Task: estimate the PBE0 result for cubic SrTiO3 (remark: of the electrons alone, at long wavelengths).
Answer: refractive index 2.24 and birefringence 0.000
Measurements on it find a refractive index of 2.2907 (at 1400 nm). Measurements on SrTiO3 (phase not stated) find a size of the birefringence of 0.0024 (single crystal, fully 18O-substituted, approximate low-temperature maximum, under 1.40 kV/cm along [110], rotating analyzer).

Q: What does r2SCANh give for hcp Re?
A: The volume is 14.6 Å³ per atom.
When it is measured, the volume is 14.71 Å³/atom (diffraction).

Q: What does r2SCAN+D4 give for scacchite (MnCl2)?
A: The theoretical band gap is 3.28 eV.

Q: What does HSEsol give for rock-salt BaSe (space group Fm-3m)?
A: The highest phonon at Γ with LO-TO splitting is 175 cm⁻¹ and the LO phonon at Γ is 175 cm⁻¹.
Measurements on it find a zone-centre LO phonon of 156 cm⁻¹.

Q: What does r2SCAN+D3 give for Cs2Cd3Te4 (space group Ibam, no. 72)?
A: The theoretical band gap is 2.23 eV.
In experiments on it, the band gap is 2.45 eV (single crystal, direct, undoped).

Task: estimate the vdW-DF-cx result for CaMgSi (space group Pnma, no. 62).
Answer: volume 22.5 Å³ per atom
Measurements on it find a volume of 22.68 Å³/atom (100 K, diffraction).

Q: What does rev-vdW-DF2 give for Ba2NiWO6 (space group Fm-3m)?
A: The formation energy is -2.50 eV per atom.

Q: What does r2SCAN+rVV10 give for C15 ScAl2 (space group Fd-3m)?
A: The cohesive energy is 4.43 eV per atom.

Task: estimate the r2SCAN+D4 result for inverse spinel NiFe2O4 (space group Imma, no. 74).
Answer: lattice constant a 5.941 Å, lattice constant b 5.868 Å and lattice constant c 8.280 Å

Q: What does HSE06+D3 give for spinel-type K2Zn(CN)4?
A: The lattice constant a is 12.446 Å.
In the lab, it shows a = 12.565 Å (spinel).

Task: estimate the G0W0 from r2SCAN result for Cs2ZnSn3Se8 (space group P2_12_12_1, no. 19) (on the r2SCAN+rVV10 structure).
Answer: theoretical least direct gap 2.47 eV
Experimentally, it has a band gap of 2.12 eV (orthorhombic).

Task: estimate the AM05 result for NiCO3 (space group R-3c, no. 167) (remark: in its own antiferromagnetic order).
Answer: magnetic moment 0.00 μB per atom